Calculated properties

Q: What does r²SCAN give for SrMgSbF (space group #129)?
A: The enthalpy of formation is -2.15 eV/atom.

Task: estimate the r2SCAN+U result for cubic SrVO3 (space group Pm-3m).
Answer: atomic volume 11.4 Å³ per atom
In the lab, it shows a volume of 11.35 Å³/atom (diffraction).

Q: What does r²SCAN give for MgBe<sub>2</sub>O<sub>3</sub> (space group #156)?
A: The atomic volume is 8.5 Å³ per atom.

Q: What does r²SCAN give for CsBi<sub>2</sub>F<sub>7</sub> (space group #12)?
A: The enthalpy of formation is -2.70 eV/atom.

Q: What does r2SCANh give for Mg<sub>2</sub>ZnWO<sub>6</sub> (space group #146)?
A: The enthalpy of formation is -2.48 eV/atom.

Task: estimate the PBE result for ringwoodite (Mg<sub>2</sub>SiO<sub>4</sub>).
Answer: shear modulus of elasticity 114 GPa and Young's modulus 280 GPa
In experiments on it, the shear modulus is 119 GPa (ringwoodite, anhydrous). In experiments on Mg2SiO4 (orthorhombic, Pnma), the Young's modulus is 201 GPa (293 K, polycrystal average from single-crystal data).

Task: estimate the r²SCAN result for TaFeGe (space group #129).
Answer: enthalpy of formation -0.27 eV/atom

Q: What does r²SCAN give for HfNi<sub>3</sub>H<sub>4</sub> (space group #160)?
A: The atomic volume is 8.0 Å³ per atom.

Q: What does r²SCAN give for Li<sub>2</sub>AuAs (space group #194)?
A: The atomic volume is 16.9 Å³ per atom.

Task: estimate the r2SCAN0 result for double perovskite K<sub>2</sub>LiScF<sub>6</sub>.
Answer: theoretical band gap 10.86 eV

Task: estimate the HSE06 result for ThTaN3 (space group Pm-3m).
Answer: theoretical E<sub>g</sub>^dir 0.90 eV

Q: What does r2SCAN+U+rVV10 give for KFePO<sub>4</sub> (space group #31)?
A: The atomic volume is 15.1 Å³ per atom.